formula & space group & case & method & remark & result & experiment \\
\hline
ordered Zr0.5Ti0.5O2 & Pc & - & DFT (LDA) & - & computed band gap 2.93 eV & Zr0.5Ti0.5O2 (alloy, Pbcn): band gap = 3.65 eV (diffuse reflectance at room temperature) \\
ordered Hf0.5Ti0.5S2 & P2/m & - & PBE+D3(BJ) & - & volume 19.8 A^3/atom & - \\
alpha-cristobalite SiO2 & P41212 & +0.75% shear strain between [110] and [001] & MACE-MPA-0+D3(BJ) (machine-learned potential) & - & frequency of the lowest Γ-point optical mode (negative values denote imaginary frequencies) 59.17 cm⁻¹ & - \\
G-phase Ta6Fe16Si7 & Fm-3m & - & DFT-PBE & - & largest single-site spin moment (m_max) 0.000 μB & - \\
Pd2GeBi & Cm & at 5 GPa & DFT-PBE & - & volume 18.6 A^3/atom & - \\
AgAl & P-6m2 & - & DFT-PBE & - & density of states within about 0.2 eV of the Fermi energy 0.256 states/eV per atom; Fermi velocity averaged over the Fermi surface 10.02 10⁵ m/s & - \\
Mg4LaFe & P-62m & - & DFT-PBE & - & volume 23.3 A^3/atom & - \\
NiSi (nickel monosilicide) & Pmmn & +2.4% axial strain in the [010] direction & DFT (LDA) & without LO-TO splitting & highest-frequency Γ mode without LO–TO splitting 427 cm⁻¹ & NiSi (Pnma): highest zone-centre phonon = 398 cm⁻¹ (film, Raman scattering at room temperature) \\
Ge5C7 & P3m1 & - & PW91 & - & density of states within about 0.4 eV of the Fermi energy 0.140 states/eV per atom & - \\
In2GaAl2P5 & Cm & - & DFT-PBE & - & volume 22.9 A^3/atom & - \\
Ge4SSe3 & P-1 & - & HSE06@PBE & - & computed band gap 1.42 eV & GeS0.25Se0.75 (alloy, Pnma): band gap = 1.27 eV (nanostructure, diffuse reflectance) \\
Li2MnRhF7 & Ima2 & - & PBE+U & - & volume 13.3 A^3/atom & - \\